Simulation summary

1. SrAu2Se2 (space group C2/c): DFT-HSE06 theoretical direct gap Eg,dir 1.276 eV, harmonic mean of the directional hole effective masses 0.762 m_e
2. Mg₃HgZn₂S₆ (space group Cm, No. 8): GW (G0W0 from r²SCAN) theoretical direct gap Eg,dir 3.260 eV
3. SnSi₄O₉ (space group C2, No. 5): DFT-HSE06 theoretical direct gap Eg,dir 4.567 eV, harmonic mean of the directional hole effective masses 2.741 m_e
4. Li₂ZnSiTe₄ (space group I4̄, No. 82): SCAN0 theoretical direct gap Eg,dir 3.565 eV
5. strontium yttrium tantalate (space group P2₁/c, No. 14): vdW-DF theoretical direct gap Eg,dir 3.971 eV; vs observed: optical gap = 4.7 eV (at room temperature, from the onset of optical absorption)
6. CsNaBi₂Ti₄O₁₂ (space group Amm2, No. 38), -1% biaxial strain parallel to (001): DFT-HSE06 theoretical direct gap Eg,dir 4.171 eV, strain energy 1.801 meV/atom, ⟨σ∥⟩ (tension positive) -1.897 GPa
7. B₇N₃P₃As (space group Imm2, No. 44): M06 theoretical direct gap Eg,dir 2.239 eV
8. CsRbPtH4 (space group I-4m2), +2% uniaxial strain along [100], other dimensions held: DFT-HSE06 theoretical direct gap Eg,dir 3.665 eV, strain energy 0.509 meV/atom, uniaxial stress σ (positive in tension) 0.349 GPa